Computed values

WAlO$_4$ [Immm, no. 71] by r2SCAN meta-GGA → volume 10.2 Å³ per atom [expt.: WAlO4 (C2/m): volume 9.78 Å³/atom (diffraction)]
HgS [Pm$\bar{3}$m, no. 221] by mBEEF → volume 20.6 Å³ per atom [expt.: HgS (F-43m): volume 25.05 Å³/atom (diffraction)]
Cu$_2$Al$_3$ [P$\bar{3}$m1, no. 164], -1.6% biaxial strain in the (10-10) plane by PET-OMat-S (machine-learned potential) → volume 14.7 Å³ per atom
Mg2AgAlTe4 [I-42m], -0.5% biaxial strain in the (100) plane by DFT (PBEsol) → volume 31.5 Å³ per atom
Au$_2$CdSnS$_4$ [I$\bar{4}$2m, no. 121] by HSE06 hybrid DFT → volume 24.2 Å³ per atom
Ba$_2$SrO$_3$ [C2/m, no. 12], C2/m order by rigid-ion Morse (force field) → volume 19.5 Å³ per atom
Ca$_2$ZnGe [Fm$\bar{3}$m, no. 225] by r2SCAN0 → volume 24.1 Å³ per atom
Rb$_2$PbSb$_2$ [Ibam, no. 72] by HSE06 hybrid DFT → volume 45.6 Å³ per atom
Mn$_2$AlB$_2$ MAB phase by DFT (PBEsol) → volume 8.8 Å³ per atom [expt.: volume 9.35 Å³/atom (diffraction)]
O1-NiO2 [P-3m1] by r2SCAN+D3(BJ) → volume 9.7 Å³ per atom
O$_2$BrF [Cc, no. 9] by rev-vdW-DF2 (remark: doubtful: two programs disagree under rev-vdW-DF2) → volume 16.2 Å³ per atom
Ge$_4$Se$_5$S [C2/m, no. 12] by DFT (PBEsol) → volume 21.7 Å³ per atom
tetragonal MoO$_2$, -0.75% biaxial strain in the (110) plane by DFT (PBEsol) → volume 11.1 Å³ per atom [expt.: unstrained MoO2 (P42/mnm): volume 11.02 Å³/atom (diffraction)]
NbAuMg [P6$_3$/mmc, no. 194] by AM05 → volume 17.2 Å³ per atom
W by DFT (PBEsol) (remark: doubtful) → volume 15.7 Å³ per atom [expt.: volume 15.85 Å³/atom (298 K, diffraction)]
Y$_2$Pt$_3$PdGa$_2$ [P3m1, no. 156] by DFT (PBEsol) → volume 18.2 Å³ per atom